Simulation summary

| Formula | Symmetry | Case | lab value | Method | Remark | Result |
|---|---|---|---|---|---|---|
| Ge2SiC | No. 115 | 3 GPa | - | MACE-MPA-0 (machine-learned potential) | doubtful: it relaxed to a cell whose proportions differ from the given one's by over 8% | volume 15.7 Å³/atom |
| Ga2Lu2La | No. 139 | - | - | PBEsol | - | bulk modulus 62 GPa |
| Sc6TeSe12 | R-3 | - | - | HSE03 | - | calculated band gap 0.00 eV |
| TeSeO6 | No. 148 | +2.4% [0001] uniaxial strain, lateral dimensions fixed | - | PBEsol | - | lowest optical phonon at the zone centre (negative if imaginary) 198.8 cm⁻¹ |
| ZrLiSe2 | No. 164 | - | - | MACE-MPA-0 (machine-learned potential) | without LO-TO splitting | highest zone-center phonon 304 cm-1 |
| In3As2Sb | Pmn21 | - | - | PBEsol | - | bulk modulus 50 GPa |
| Pb2Si3C4Ge | No. 119 | - | - | HSE06 | - | formation energy 0.75 eV/atom |
| Zn2SiO4-III | - | under biaxial strain of +1% in the (010) plane, other dimensions fixed | unstrained Zn2SiO4 (willemite, R-3): band gap = 5.4 eV | DD-PBE0 | - | calculated band gap 6.28 eV |
| AlZnPt3Ca | No. 10 | - | - | optB88-vdW | - | density of states within about 0.2 eV of the Fermi level 0.356 states/eV per atom |
| MgSbSeSI | C2/m | - | - | DD-r2SCANH | - | calculated band gap 2.14 eV |
| LuBa2O3F | No. 129 | - | - | r2SCAN | - | volume 18.0 Å³/atom |
| BaMoO4 | I41/amd | - | BaMoO4 (scheelite, tetragonal, I41/a): formation enthalpy = -1548 kJ/mol, or -2.674 eV/atom (powder, 298.15 K, solution calorimetry) | r2SCAN | - | formation energy -2.73 eV/atom |
| Ti2SSeTe2 | No. 156 | under biaxial strain of -3.6% in the (0001) plane, other dimensions fixed | - | rVV10 | - | lowest optical phonon at the zone centre (negative if imaginary) 27.12 cm⁻¹ |
| Rb2HSeI | P21/m | - | - | AFQMC | - | cohesive energy 2.770 eV/atom |
| GaLiSbH | No. 156 | - | - | TASK | - | hole mass (harmonic mean over directions) 0.180 m_e |
| Ni4CdSc | No. 216 | - | - | r2SCAN+SOC | - | volume 13.2 Å³/atom |
| AgV | No. 51 | - | - | PBEsol+DMFT | - | largest lasting moment of a d shell in the paramagnet 0.855 μB; largest instantaneous moment of a d shell 2.192 μB; mass enhancement of the quasiparticles 1.873 |
| MgBa2H6 | No. 164 | - | - | PBEsol+D3(BJ) | - | volume 13.1 Å³/atom |
| In4AlPAs4 | Imm2 | - | - | CHGNet 0.3.0 (machine-learned potential) | - | volume 27.7 Å³/atom |
| Mo3In | Pm-3n | - | - | PET-OMAD-S (machine-learned potential) | without LO-TO splitting | highest zone-center phonon 249 cm-1 |
| rock-salt ZnO | Fm-3m | +1.5% biaxial strain in the (110) plane, other dimensions held | - | PBEsol | - | energy relative to the unstrained cell 4.206 meV/atom; mean in-plane stress, positive in tension 5.978 GPa |
| rock-salt SrO | No. 225 | -2.4% (110) biaxial strain | unstrained SrO (Fm-3m): volume = 17.19 Å³/atom (298 K, diffraction) | rigid-ion Morse (force field) | - | volume 16.5 Å³/atom |
| MnCrNb2 | No. 225 | uniaxial [001] strain of -1% | - | HISS | - | density of states within about 0.2 eV of the Fermi level 0.484 states/eV per atom; mean Fermi velocity 6.043 10⁵ m/s; energy relative to the unstrained cell 1.989 meV/atom; uniaxial stress, positive in tension -4.313 GPa |
| BiSn2Au | No. 12 | - | - | HSE06 | - | density of states within about 0.4 eV of the Fermi level 0.445 states/eV per atom |
| Co2Fe3Zr | No. 44 | - | - | HSE06 | - | density of states within about 0.4 eV of the Fermi level 0.339 states/eV per atom; spin polarisation near the Fermi level 5.07 %; highest zone-centre vibration of the computed cell 358.9 cm⁻¹; largest spin moment on one atom 3.400 μB |
| YLaAg4 | No. 216 | - | - | HSEsol | - | lowest optical phonon at the zone centre (negative if imaginary) 66.32 cm⁻¹ |
| Zn3CdBe3S7 | No. 160 | - | - | PBEsol | - | electron effective mass 0.31 m_e |
| Pd2PtHf | No. 139 | - | - | HSE06 | - | lowest optical phonon at the zone centre (negative if imaginary) 111.8 cm⁻¹ |
| ZnLuIn | No. 189 | at the lattice parameters of MgLuZn | - | PBEsol | - | calculated band gap 0.00 eV |
| AlGaBaTe4 | No. 125 | - | - | PBEsol | without LO-TO splitting | highest zone-center phonon 324 cm-1 |
| PbPo | No. 216 | - | - | HSE06 | doubtful: the cell is unstable against strain in DFT | elastic constant C11 26.88 GPa; elastic constant C12 23.70 GPa; elastic constant C44 -6.31 GPa |
| ZrPd2Au | I4/mmm | - | - | r2SCAN | - | lowest optical phonon at the zone centre (negative if imaginary) 119.3 cm⁻¹ |